Computed values

Cs₂AgBiCl₆ double perovskite / SevenNet-l3i5 (machine-learned potential) / average volume per atom 32.9 Å3/atom; vs measured: volume 31.43 Å³/atom (293 K, diffraction)